Compound, Symmetry, Functional, Remark, Result, experiment
Al3Ir3Zr2HfMg3, Imm2, PBE0, -, compression modulus 156 GPa, -
PbCdAg2S2Se2, Fmm2, r2SCAN-L, -, density of states within about 0.2 eV of the Fermi energy 0.158 states/eV per atom, -
CsHF, C2/m, r²SCAN, doubtful, electron band mass 0.77 m_e, -
MoN, P63/mmc, PBEsol+DMFT, -, computed E_g 0.00 eV, "MoN (P63mc): band gap 0 eV (a metal, no gap)"